rhombohedral ordered Ga0.6Al0.4As (space group R3m) by DFT (LDA) -> volume per atom 22.3 Å³/atom
α-MgSO4 by PBEsol+U -> volume per atom 11.1 Å³/atom [expt.: volume = 11.03 Å³/atom (300 K, diffraction)]
rhombohedral Al1 Ni1 (space group R-3m), -0.8% equibiaxial strain in (0001) by PET-OMat-S (machine-learned potential) -> volume per atom 12.4 Å³/atom [expt.: unstrained Al1 Ni1 (Pm-3m): volume = 11.96 Å³/atom (diffraction)]
monoclinic Al5 Ga1 Sb6 (space group Cm) by PET-MAD-S 1.6 (machine-learned potential) -> volume per atom 29.5 Å³/atom
LiOsO3 (space group R-3c) by DFT-PBEsol -> volume per atom 9.8 Å³/atom
rhombohedral BiFeO3 (space group R3c) by DFT-PBEsol -> volume per atom 12.1 Å³/atom [expt.: volume = 12.46 Å³/atom (298 K, diffraction)]
w-BN (space group P63mc) by DFT-PBEsol -> volume per atom 5.9 Å³/atom [expt.: BN (F-43m): volume = 5.91 Å³/atom (diffraction)]
CuSnO2 (space group P4mm), -3.6% biaxial strain in the (001) plane by r²SCAN+D3(BJ) -> volume per atom 15.2 Å³/atom
B2 TiRu (space group Pm-3m), at 2 GPa by DFT (r2SCAN) -> volume per atom 14.3 Å³/atom [expt.: TiRu (Pm-3m) at ambient pressure: volume = 14.42 Å³/atom (diffraction)]
tetragonal Mg1 O2 Sn1 (space group P4mm) by PBE+D3(BJ) -> volume per atom 17.1 Å³/atom
YAl4N5 (space group R-3m), -1% biaxial strain in the (10-10) plane by PET-MAD-S 1.6+D3(BJ) (machine-learned potential) -> volume per atom 9.2 Å³/atom
SiC (space group P3m1) by GFN1-xTB (tight binding) -> volume per atom 11.5 Å³/atom [expt.: SiC (R3m): volume = 10.35 Å³/atom (diffraction)]
cubic F6 Li1 Sc1 Tl2 (space group Fm-3m), external pressure of 6 GPa by DFT (LDA) -> volume per atom 12.4 Å³/atom
trigonal Au1 Co1 Cu1 (space group P3m1), external pressure of 5 GPa by EAM (force field) -> volume per atom 13.2 Å³/atom
rhombohedral Mo1 Si2 Zr1 (space group R-3m) by DFT-PBE -> volume per atom 17.5 Å³/atom
monoclinic Ge3 Pb1 Se4 (space group Cm) by DFT-PBEsol -> volume per atom 23.6 Å³/atom
monoclinic F6 K2 Mg1 Sn1 (space group C2/m) by PET-OMat-S+D3(BJ) (machine-learned potential) -> volume per atom 15.7 Å³/atom
monoclinic ordered NbAs0.25P0.75 (space group C2), -3% strain applied along the [010] axis by DFT-PBE -> volume per atom 16.1 Å³/atom
rhombohedral ordered Si0.6Ge0.4 (space group R-3m) by rVV10 -> volume per atom 17.9 Å³/atom
Li8SnO6 (space group R-3), at 9 GPa by DFT-PBEsol -> volume per atom 8.1 Å³/atom [expt.: Li8SnO6 (R-3) at ambient pressure: volume = 8.77 Å³/atom (diffraction)]
monoclinic B2 N6 Sc3 Y1 (space group Cm) by MACE-MPA-0 (machine-learned potential) -> volume per atom 15.0 Å³/atom
beta-LiGaO2 by DFT (r2SCAN) -> volume per atom 10.7 Å³/atom [expt.: volume = 10.75 Å³/atom (diffraction)]
trigonal ordered CuS0.5Se0.5 (space group P3m1) by DFT (LDA) -> volume per atom 17.6 Å³/atom
orthorhombic As1 Mg2 O5 (space group Pnnm), -2% strain applied along the [010] axis by SevenNet-0 (machine-learned potential) -> volume per atom 13.6 Å³/atom